Calculated properties

compound  symmetry  method  remark  result  experiment
cubic CsRbIn2Cl6 (cesium rubidium indium chloride)  F-43m  PET-OMat-S (machine-learned potential)  -  average volume per atom 34 Å³/atom  -
Ba5V4O15  P-3m1  PBE+U  -  cell length a 5.677 angstrom; c lattice constant 11.65 angstrom  -
rutile HfO2  P42/mnm  r²SCAN  doubtful: two programs disagree under PBEsol  G_Hill 112.2 GPa; Young's modulus (Voigt–Reuss–Hill average) 290.5 GPa; elastic stiffness coefficient c33 506.7 GPa; Poisson's ratio from the Hill-averaged bulk and shear moduli 0.294  HfO2 (P21/c): shear modulus 109.2 GPa (powder, sonic resonance at room temperature); HfO2 (monoclinic, P21/c): Young's modulus 246 GPa (ceramic, 298 K); HfO2 (phase not stated): Poisson's ratio 0.2
orthorhombic SnGeSe2  Cmc21  HSE06@PBE  doubtful: the step to a band edge, which was taken from another method's bands, may not hold here  theoretical band gap 0.3 eV  -